First-principles data

[r²SCAN+rVV10] niobium(IV) sulfide in R-3m (remark: without LO-TO splitting): highest zone-center phonon frequency = 400 cm⁻¹ [expt.: NbS2 (3-layer polytype, R3m): highest zone-centre phonon = 450 cm⁻¹ (Raman spectroscopy)]
[HSE06] P1 Pd5 Zn1 in P4/mmm (remark: without LO-TO splitting): highest zone-center phonon frequency = 327 cm⁻¹
[PBEsol] As1 Mn1 O1 Sc1 in P4/nmm (remark: without LO-TO splitting): highest zone-center phonon frequency = 556 cm⁻¹
[HSE06] Cs2 F4 Sr1 in I4/mmm (remark: without LO-TO splitting): highest zone-center phonon frequency = 346 cm⁻¹
[optB88-vdW] Li1 S8 in P-1, at 6 GPa (remark: without LO-TO splitting): highest zone-center phonon frequency = 671 cm⁻¹
[optPBE-vdW] 4H-germanium in P6_3/mmc, (11-20)-plane biaxial strain: +3.6% (remark: without LO-TO splitting): highest zone-center phonon frequency = 254 cm⁻¹ [expt.: unstrained Ge (Fd-3m): highest zone-centre phonon = 301 cm⁻¹ (Raman spectroscopy)]
[MACE-MPA-0 (machine-learned potential)] Al1 Ga1 O2 S2 Zn1 in C2 (remark: without LO-TO splitting): highest zone-center phonon frequency = 672 cm⁻¹
[HSE06] antifluorite dilithium oxide, uniaxial strain ε = +3% along [001] (remark: without LO-TO splitting): highest zone-center phonon frequency = 543 cm⁻¹ [expt.: unstrained Li2O (antifluorite, Fm-3m): highest zone-centre phonon = 520 cm⁻¹ (powder, Raman spectroscopy)]